At the Stillinger-Weber (force field) level, Cd2STe [R3m] shows a volume of 29.1 Å³ per atom.

According to HSE03, rock salt strontium monotelluride [Fm-3m, #225] has a calculated minimum vertical band gap of 3.033 eV. Measurements on SrTe (Fm-3m) find a smallest direct gap of 3.6 eV (optical spectroscopy).

According to DFT (PBE), InGa₃O₆ [Cm, #8] (remark: doubtful) has a hole effective mass mh* harmonically averaged over directions of 1.523 mₑ.

According to optB88-vdW, PtPdNiSi₆ [Imm2, #44] has a volume of 15.9 Å³ per atom.

According to DFT (PBE), In₂CTe [R3m, #160] (+0.75% strain applied along the [0001] axis) has a volume of 25.6 Å³ per atom.

According to DFT (PBE), Ag₂LiScCl₆ [Fm-3m, #225] (6 GPa) has a hole effective mass mh* harmonically averaged over directions of 1.214 mₑ.

At the r2SCAN meta-GGA level, LaPtSb [P-6m2, #187] shows a volume of 25.6 Å³ per atom.

According to DFT (PBEsol), Sn2AlTaO6 [P4/mmm] (remark: doubtful) has an electron effective mass m* of 0.40 mₑ.

According to r2SCAN+rVV10, Zr₂TiWSi₄ [Pmm2, #25] (remark: doubtful: it includes the strain energy of another functional's geometry) has a heat of formation of -0.42 eV per atom.

At the DFT (PBE) level, MgZnO₂ [P3m1, #156] (-3% (0001) biaxial strain) shows a calculated minimum vertical band gap of 1.829 eV. As measured, MgZnO2 (alloy, P63mc) has a band gap of 4.5 eV (film).

According to r2SCAN meta-GGA, Be₂ZnBr₆ [C222, #21] (remark: doubtful) has a hole effective mass mh* harmonically averaged over directions of 2.112 mₑ.

At the SevenNet-0 (machine-learned potential) level, a freestanding sheet of GeS (germanium(II) sulfide) (+1.5% uniaxial strain along the shortest lattice vector) (remark: without LO-TO splitting) shows a top zone-centre optical mode of 231 cm⁻¹.

According to DFT-LDA, RuCu₃Al₈ [C222, #21] (-1% (010) biaxial strain) has a DOS near EF (about ±0.4 eV) of 0.391 states/eV per atom and a half-trace of the in-plane stress tensor (compression negative) of -1.998 GPa.

According to PBEsol+D3(BJ)+SOC, AlGaNP [Pc] has a DOS near EF (about ±0.4 eV) of 0.070 states/eV per atom.

According to RPBE, YMn2Ge2C [P4/mmm] (spins alternating (110) planes) (remark: doubtful: it includes the strain energy of another functional's geometry) has an E − EFM (FM-initialized reference) of -24.38 meV per Mn atom.

According to PBE+D3(BJ), Cd2Mg6S5Se3 [P3m1] (+1.5% biaxial strain in the (0001) plane) has a hole effective mass mh* harmonically averaged over directions of 0.458 mₑ.

According to PBE0@PBE, AuLi7O4 [R-3m] (at 4 GPa) has a calculated minimum vertical band gap of 5.174 eV.

At the DFT (PBE) level, FeCoNi2Si8 [Cm] shows a volume of 13.0 Å³ per atom.

At the r2SCAN meta-GGA level, Ti3MoCN [Imm2] (+1.5% uniaxial strain along [010]) shows a DOS near EF (about ±0.2 eV) of 0.430 states/eV per atom, an energy relative to the unstrained structure of 2.898 meV per atom and a σ_uniaxial (tensile > 0) of 4.811 GPa.

According to HSE06 hybrid DFT, CsBa₂AsBr₂ [P-6m2, #187] (-0.75% (0001) biaxial strain) has a calculated minimum vertical band gap of 1.504 eV.

At the optB88-vdW level, InAlO₃ [R32, #155] (remark: doubtful) shows a hole effective mass mh* harmonically averaged over directions of 1.874 mₑ.

According to DFT (PBEsol), a freestanding sheet of HfNbSeSTe₂ (uniaxial strain of +4.8% in the sheet plane, transverse to the shortest primitive vector, no Poisson relaxation) has a workfunction of 4.82 eV.

According to PW91, CsCl-type CoTi has a DOS near EF (about ±0.2 eV) of 1.075 states/eV per atom and an average vF of 3.114 10⁵ m/s.

At the vdW-DF-cx level, PbTiSb₂ [R3m, #160] (remark: doubtful) shows a C11 of 42.81 GPa, a C12 of 40.84 GPa, a C13 of 35.16 GPa, a C33 of 39.30 GPa and a C44 of -7.11 GPa.